First-principles data

PtPd2NiSi4 in Pm, -1.6% biaxial strain parallel to (001) by PET-OMat-S (machine-learned potential) -> cell volume per atom 14.2 A^3/atom
MgSnN2 in P3m1 by DFT (PBEsol) (remark: without LO-TO splitting) -> ω_max(Γ) 658 cm^-1
PbZnTe2 in R3m, lattice parameters set to HgZnTe2 values by DFT (PBEsol) -> mean nearest-neighbour distance 2.706 Å, average distance from the Pb site to its 4 nearest neighbors 3.025 Å
TaNb3Sb4 in C2 by DFT-LDA (remark: doubtful: it includes the strain energy of another functional's geometry) -> heat of formation -0.19 eV/atom
Ni3Sn2Sb2 in C2/m by AM05 -> calculated band gap 0.00 eV
AgAsO2 in P4mm, under 1.5 GPa pressure by DFT-LDA (remark: doubtful) -> electronic DOS in a window of about ±0.2 eV centered on the Fermi energy 0.110 states/eV per atom
ZrTiO4 in Pmma, -0.75% uniaxial strain along [010] by DFT (PBEsol) -> unit-cell parameter a 3.897 Å, unit-cell edge length b 3.850 Å, cell length c 10.20 Å, density 4.410 g/cm3, mean nearest-neighbour distance 1.979 Å, minimum distance from Zr to its nearest neighbors 2.014 Å [experiment: unstrained ZrTiO4 (orthorhombic, Pbcn): density 5.15 g/cm³ (theoretical density from unit cell)]
ZnGeN2 in R3m by PBE+D3(BJ) -> lowest ω_opt(Γ) (< 0 if imaginary) 120.0 cm^-1
InNiPdSn in P3m1 by revPBE -> cell volume per atom 21.4 A^3/atom
B2 CoAl in Pm-3m by WC -> electronic DOS in a window of about ±0.2 eV centered on the Fermi energy 0.409 states/eV per atom, average Fermi velocity 2.908 10⁵ m/s
CuAl2-type Ta2Ni by PET-OMat-S (machine-learned potential) -> cell volume per atom 15.6 A^3/atom [experiment: volume 15.55 Å³/atom (diffraction)]
MoSeTe in P21/m by PBE+D3(BJ) -> cell volume per atom 22.3 A^3/atom